Calculated properties

With M05-2X, we obtain for Sn2AlNbO6 [Pmm2, No. 25] a computed lowest direct band-gap energy E_dir of 4.915 eV.

Calculations on CsRb2TaTe4 [I-42m, No. 121] with optB88-vdW yield a computed lowest direct band-gap energy E_dir of 1.310 eV.

Calculations on Mg4GeSe3S2 [Cm] with HSE06 yield a computed lowest direct band-gap energy E_dir of 1.726 eV.

Calculations on CsRbPb2Cl6 [Pmn21, No. 31] with HSE06 yield a computed lowest direct band-gap energy E_dir of 4.440 eV.

With LDA, we obtain for GeSi2C3 [Cm, No. 8] ((001)-plane biaxial strain: +2%) a computed lowest direct band-gap energy E_dir of 1.626 eV.

With revM11, we obtain for pyrite-type SiO2 a computed lowest direct band-gap energy E_dir of 12.94 eV. As measured, SiO2 (P42/mnm) has an optical gap of 8.75 eV (single crystal, 290 K, optical absorption threshold).

Calculations on zinc-blende MgTe (-2% strain applied along the [110] axis) with HSE06 yield a computed lowest direct band-gap energy E_dir of 3.190 eV. As measured, unstrained MgTe (F-43m) has a band gap of 3.5 eV (quoted in the Experimental column of Table 1).

With DSH, we obtain for Mg2Cd2HgSeTe4 [Cm, No. 8] (-3% equibiaxial strain in (010), other strain components zero) a computed lowest direct band-gap energy E_dir of 2.097 eV.

With PBE0, we obtain for Cs2AgRhF6 [Fm-3m, No. 225] a computed lowest direct band-gap energy E_dir of 4.394 eV.

With TASK, we obtain for cubic perovskite BaSnO3 a computed lowest direct band-gap energy E_dir of 2.914 eV. In experiments on it, the smallest direct gap is 3.57 eV (cubic perovskite, single crystal, 300 K, STEM-EELS).

With GGA-PBEsol, we obtain for Hf2TiGeC4 [P3m1, No. 156] a computed lowest direct band-gap energy E_dir of 1.001 eV.

Calculations on ordered SrS0.5Se0.5 [P4/mmm, No. 123] with LDA yield a computed lowest direct band-gap energy E_dir of 2.037 eV.